Computed values

Compound	Space group	Case	Method	Remark	Result	measured
CsPd2P2	I4/mmm	-	GGA-PBE	-	total magnetic moment per atom 0.00 μB per atom	-
Ta<sub>4</sub>WC<sub>5</sub>	I4/m	-	r²SCAN	-	calculated density 14.67 g/cc; signed distance to the hull of all other phases (positive above) 91 meV per atom; E<sub>coh</sub> per atom 8.28 eV atom⁻¹; electronic density of states at the Fermi level N(E<sub>F</sub>) 0.33 per eV per atom	-
AgMg2InTe4	P21/m	-	r²SCAN	-	formation energy per atom -0.58 eV atom⁻¹	-
RhIrGa<sub>2</sub>	P4/mmm	(100) face	RPBE	relaxed again to a volume 8% larger than its try's	C adsorption energy (RPBE) 2.86 eV; adsorption energy of CH<sub>3</sub> calculated with the RPBE functional 0.82 eV; RPBE adsorption energy of C relative to that of CH<sub>3</sub> 2.04 eV	-
O3-type NaCrO<sub>2</sub>	-	-	r2SCAN+U	-	computed smallest valence-to-conduction band separation at the same k-point 3.41 eV	-
10^20.7 cm⁻³ Nb-doped WS<sub>2</sub> from growth at 700 °C and anion share 1	-	-	our DFT code (r2SCAN)	an upper limit	log10 of the compensating charge density in e/cm³ 12	-
HfO2: polar orthorhombic HfO2 with 1 N added and 3 O removed, in charge state −1, structure 12aa43	-	-	r²SCAN	-	ΔE vs. initial structure -0.47 eV	-
10^20.2 cm⁻³ Na-doped SnSe from growth at 700 °C and anion share 0.8	-	-	VASP (PBEsol)	-	log10 of the free hole concentration p in cm⁻³ 20.41; log10 of the compensating charge density in e/cm³ 15.48; supersaturation Δμ -0.289 eV	-
Ra<sub>2</sub>ZnAs<sub>2</sub>	Ibam	-	HSE	-	computed E<sub>g</sub> 1.24 eV	-
TlHF<sub>2</sub>	I4/mcm	-	r2SCAN+rVV10	-	total magnetic moment per atom 0.00 μB per atom	-
Sc<sub>3</sub>Cu<sub>4</sub>Ge<sub>4</sub>	Immm	(121) face	PET-MAD	-	transition-state energy for H<sub>2</sub> dissociation (MLIP energies and geometries) 0.31 eV; non-dissociative H<sub>2</sub> adsorption energy for structures optimised and evaluated with a machine-learning interatomic potential -0.23 eV; machine-learned force field (MLFF) energy of side-by-side H<sub>2</sub> dissociation products at MLFF-optimized geometries -0.89 eV	-
YNbO4	I41/amd	-	r²SCAN	-	total magnetic moment per atom 0.00 μB per atom	-
La<sub>4</sub>Lu	I4/m	(101) face	r2SCAN+rVV10	-	surface energy per unit area 1.05 J/m2	-
ZrAlSn	P4/nmm	-	r²SCAN	-	calculated density 6.20 g/cc; E<sub>coh</sub> per atom 4.49 eV atom⁻¹; electronic density of states at the Fermi level N(E<sub>F</sub>) 0.56 per eV per atom	-
Sr<sub>2</sub>CoFeO<sub>6</sub>	P4/mmm	-	r2SCAN+U	-	maximum local moment m<sub>max</sub> 3.55 Bohr magnetons; magnetisation μ<sub>0M</sub> 0.00 T; modulus of the electron spin polarization P(E<sub>F</sub>) 0.0 %; E(lowest non-FM order) − E(FM) -4 meV per magnetic atom	SrFe0.5Co0.5O3 (alloy, Pm-3m): saturation moment per atom 0.6 μB
RbInBr<sub>2</sub>	I4<sub>1</sub>/amd	-	r2SCAN+rVV10	-	calculated density 3.98 g/cc; signed distance to the hull of all other phases (positive above) 53 meV per atom; E<sub>coh</sub> per atom 2.93 eV atom⁻¹	-
Pt3Au/Pt(111), 25 °C, 1000 Pa	-	-	RPBE	-	minimum energy change for swapping with a second-layer atom 0.39 eV; ΔE‡(O + H) 1.03 eV; barrier height for OH + H 0.29 eV	-
AuTe2I	P21/c	-	HSE	-	computed E<sub>g</sub> 1.58 eV	-
SmNiGe	Pnma	-	r²SCAN	-	formation energy per atom -0.78 eV atom⁻¹	-
BaCuScTe<sub>3</sub>	Cmcm	-	r2SCAN+rVV10	-	formation energy per atom -1.37 eV atom⁻¹	-
NiCu<sub>2</sub>Zn<sub>3</sub>	P4/mmm	(103) face	learned potential, on a structure that it relaxed and DFT didn't	-	hydrogen adsorption energy predicted by a machine-learning interatomic potential on a structure optimised by the potential rather than by DFT -0.46 eV; CH<sub>3</sub> adsorption energy from a machine learning potential (structure relaxed with that potential, not DFT) 0.77 eV; machine-learning force field (MLFF) ΔE<sub>ads</sub>(H) − ΔE<sub>ads</sub>(CH<sub>3</sub>) after MLFF relaxation with no DFT refinement -1.23 eV	-
ZnScON	P3m1	-	HSE06+D3	-	computed E<sub>g</sub> 4.00 eV	-
CsNbRh5As2	P4/mmm	-	GGA-PBE	-	signed distance to the hull of all other phases (positive above) 26 meV per atom	-
CaLa<sub>2</sub>TiO<sub>6</sub>	P2<sub>1</sub>/c	-	r²SCAN	-	total magnetic moment per atom 0.00 μB per atom	-